hexagonal La₂O₂S, +1.5% biaxial strain in the (0001) plane; GGA-PBEsol; volume: 19.5 Å³ per atom [experimental value: unstrained La2O2S (P-3m1): volume = 19.70 Å³/atom (diffraction)]
rock-salt PbSe; r²SCAN; lattice constant a: 6.179 Å; density: 8.058 g/cm³; mean distance to the nearest neighbour: 3.089 Å; shortest distance from Pb to its first shell of neighbours: 3.089 Å; longest distance from Pb to its first shell of neighbours: 3.089 Å [experimental value: a = 6.121 Å (rock-salt), density = 8.15 g/cm³ (300 K)]
cubic CeO₂, +2% uniaxial strain along [111]; WC (remark: doubtful); hole mass (harmonic mean over directions): 1.364 m_e
Mo₂RuW (Fm3̄m); GGA-PBE; density of states within about 0.2 eV of the Fermi level: 1.304 states/eV per atom; mean Fermi velocity: 3.537 10⁵ m/s; shear modulus (Hill average): 89.24 GPa; Young's modulus (Hill average): 241.2 GPa; elastic constant C11: 357.3 GPa; elastic constant C12: 227.3 GPa
Al₂N₃Sc (I4̄m2); PET-OMat-S (machine-learned potential); shear modulus (Hill average): 77.20 GPa; Young's modulus (Hill average): 200.8 GPa; elastic constant C11: 315.3 GPa; elastic constant C12: 54.92 GPa; elastic constant C13: 134.2 GPa; elastic constant C33: 235.2 GPa
Rb (I4/mmm); GGA-PBEsol; volume: 86.6 Å³ per atom [experimental value: Rb (Im-3m): volume = 88.37 Å³/atom (77 K, diffraction)]
CTaW (P3m1); GGA-PBE; volume: 13.3 Å³ per atom
Al₃Pt₂ (P3̄m1), -0.5% uniaxial strain along [0001]; r²SCAN; volume: 15.9 Å³ per atom
8H-CSi, started as P63mc (form 1); r²SCAN (remark: doubtful: it includes the strain energy of another functional's geometry); energy relative to the zinc blende structure: -0.10 meV/atom
zinc-blende OZn, +0.75% biaxial strain in the (001) plane; GW (G₀W₀@PBE); calculated band gap: 1.77 eV [experimental value: unstrained OZn (zinc blende, F-43m): band gap = 3.27 eV]
cubic SeZn, +1% biaxial strain in the (111) plane; HSEsol; calculated smallest direct gap: 2.252 eV [experimental value: unstrained SeZn (F-43m): band gap = 2.8 eV (bulk)]
anatase TiO2 (I41/amd), +2% biaxial strain in the (001) plane, other dimensions held; GGA-PBEsol; hole mass (harmonic mean over directions): 1.405 m_e; energy relative to the unstrained cell: 12.84 meV/atom; mean in-plane stress, positive in tension: 9.045 GPa [experimental value: unstrained TiO2 (anatase, I41/amd): hole mass = 0.8 m_e]